At the DFT-HSE06 level, Ca2Sb (I4/mmm) shows a bulk modulus K at the HSE06 level of 37 GPa, a HSE06 shear modulus G of 29 GPa and a Young's modulus calculated with HSE06 of 69 GPa.
Experiment gives HfNiSn (F-43m) a shear modulus of 65.9 GPa (half-Heusler, isotropic polycrystal, printed as c44, RUS) and a Young's modulus of 161.1 GPa (half-Heusler, polycrystal, RUS). According to HSE06+D3, half-Heusler HfNiSn has a bulk modulus K at the HSE06 level of 152 GPa, a HSE06 shear modulus G of 97 GPa, a Young's modulus calculated with HSE06 of 239 GPa, a Pugh's ratio B/G of 1.57 and a minimum shear modulus of 90.6 GPa.
According to DFT-HSE06, ferropseudobrookite (FeTi₂O₅) has a bulk modulus K at the HSE06 level of 189.5 GPa, a HSE06 shear modulus G of 68 GPa and a Young's modulus calculated with HSE06 of 182 GPa.
At the HSE06+D3 level, K2 Pt1 Te2 (#71) shows a bulk modulus K at the HSE06 level of 32 GPa, a HSE06 shear modulus G of 15 GPa, a Young's modulus calculated with HSE06 of 38 GPa, a v_m of 1.772 km s⁻¹ and a minimum shear modulus of 4.5 GPa.
According to DFT-HSE06, MgZrN2 (I41/amd) has a bulk modulus K at the HSE06 level of 202 GPa, a HSE06 shear modulus G of 145 GPa and a Young's modulus calculated with HSE06 of 351 GPa.
At the HSE06+D3 level, defect chalcopyrite CdIn₂Te₄ (#82) shows a bulk modulus K at the HSE06 level of 32 GPa, a HSE06 shear modulus G of 17 GPa, a Young's modulus calculated with HSE06 of 43 GPa, a v_m of 1.852 km s⁻¹ and a minimum shear modulus of 9.4 GPa.
According to DFT-HSE06, α-CuV₂O₆ (remark: relaxed again to a volume 23% larger than its try's) has a bulk modulus K at the HSE06 level of 42 GPa, a HSE06 shear modulus G of 31 GPa and a Young's modulus calculated with HSE06 of 75 GPa.
At the DFT-HSE06 level, Ag2 Cu1 S4 Sb1 (#82) shows a bulk modulus K at the HSE06 level of 55 GPa, a HSE06 shear modulus G of 18 GPa and a Young's modulus calculated with HSE06 of 47.7 GPa.
At the DFT-HSE06 level, Al2 Cu2 S1 Te3 (#5) shows a bulk modulus K at the HSE06 level of 58 GPa, a HSE06 shear modulus G of 28 GPa and a Young's modulus calculated with HSE06 of 72 GPa.
As measured, CuAlO2 (R-3m) has a bulk modulus of 200 GPa (high-pressure X-ray diffraction). According to DFT-HSE06, 2H-CuAlO₂ (#194) has a bulk modulus K at the HSE06 level of 183.3 GPa, a HSE06 shear modulus G of 82 GPa and a Young's modulus calculated with HSE06 of 215 GPa.
At the DFT-HSE06 level, Cu1 F6 Ti1 (#2) (remark: relaxed again to a b axis 10% longer than its try's) shows a bulk modulus K at the HSE06 level of 15 GPa, a HSE06 shear modulus G of 21 GPa and a Young's modulus calculated with HSE06 of 44 GPa.